Computed values

We ran r²SCAN on GaAg2BS4 (space group I-4, no. 82) and found that its volume is 18.8 Å³ per atom.
We ran r²SCAN on a random alloy of Mo0.062Ga0.938P (space group F-43m, no. 216) and found that its volume is 20.3 Å³ per atom.
We ran r²SCAN on Y3TaO7 (space group C2221) and found that its volume is 13.3 Å³ per atom. Experiment gives it a volume of 13.17 Å³/atom (diffraction).
When a random alloy of CdSe0.5S0.5 (space group P63mc, no. 186) is calculated with r2SCAN+rVV10, the volume is 26.7 Å³ per atom.
We ran r²SCAN on a random alloy of Ba0.3Sr2.7V2O8 (space group R-3m, no. 166) (remark: The cell didn't keep the structure that is given, since the atoms of one kind of site moved 0.20 Å together, so its values are those of a distorted form) and found that its volume is 14.3 Å³ per atom.
We ran r²SCAN on a random alloy of Co2FeAl0.5Si0.5 (space group Fm-3m, no. 225) and found that its volume is 11.1 Å³ per atom.
We ran r²SCAN on pyrochlore lutetium dititanate and found that its volume is 11.4 Å³ per atom.
We ran r2SCAN+rVV10 on AlMg2AgSe4 (space group I-42m, no. 121) and found that its volume is 25.2 Å³ per atom.
When MoWTe4 (space group Cm, no. 8) is calculated with r2SCAN+rVV10, the volume is 26.3 Å³ per atom.
We ran r²SCAN on Ag4P2S7 (space group C2/c) and found that its volume is 21.4 Å³ per atom. In the lab, Ag4P2S7 (C2/c) shows a volume of 21.02 Å³/atom (diffraction).
When a random alloy of Y0.208In1.792O3 (space group Ia-3) is calculated with r²SCAN, the volume is 13.3 Å³ per atom.
When chalcopyrite magnesium germanium diarsenide is calculated with r²SCAN, the volume is 24.7 Å³ per atom.
We ran r²SCAN on LuAG (lutetium aluminium garnet) and found that its volume is 10.5 Å³ per atom.
When Ni2CoCl6 (space group C2/m) is calculated with r2SCAN+U+rVV10, the volume is 20.2 Å³ per atom.
When a random alloy of In1.25Y0.75O3 (space group Ia-3, no. 206) is calculated with r²SCAN, the volume is 13.8 Å³ per atom.
When Ba4AsO (space group Cm, no. 8) is calculated with r2SCAN+rVV10, the volume is 44.6 Å³ per atom.